Computed values

MnB2 (P6/mmm) / r2SCAN (remark: not the ground state) / electronic density of states near the Fermi level (within about 0.4 eV): 0.404 states/eV per atom / spin polarization ratio near the Fermi energy: 46.88 % / maximum spin magnetic moment on a single atom: 2.943 μ_B [expt.: ordered moment 2.6 μB (powder, for Mn, neutron diffraction)]
LuSe2 (P4/nmm) / MS0 / electronic density of states near the Fermi level (within about 0.4 eV): 0.136 states/eV per atom
TiCo3 (I4/mmm) / MGGAC (remark: doubtful) / electronic density of states near the Fermi level (within about 0.4 eV): 0.577 states/eV per atom / spin polarization ratio near the Fermi energy: -59.08 % / maximum spin magnetic moment on a single atom: 1.584 μ_B
Zr4RhAg (Cmmm) / WC / electronic density of states near the Fermi level (within about 0.4 eV): 0.676 states/eV per atom
MoWFe2Pt4 (P4/mmm), 2 + 2 superlattice / HSE06 / electronic density of states near the Fermi level (within about 0.4 eV): 0.376 states/eV per atom / spin polarization ratio near the Fermi energy: -9.54 % / maximum spin magnetic moment on a single atom: 3.467 μ_B
NbWC2 (Pmc21), 2 + 2 superlattice / mBEEF / electronic density of states near the Fermi level (within about 0.4 eV): 0.537 states/eV per atom
Cr3Au (Pm-3n) / OFR2 / electronic density of states near the Fermi level (within about 0.4 eV): 1.174 states/eV per atom
VCuIn (P4/nmm) / optB86b-vdW / electronic density of states near the Fermi level (within about 0.4 eV): 0.577 states/eV per atom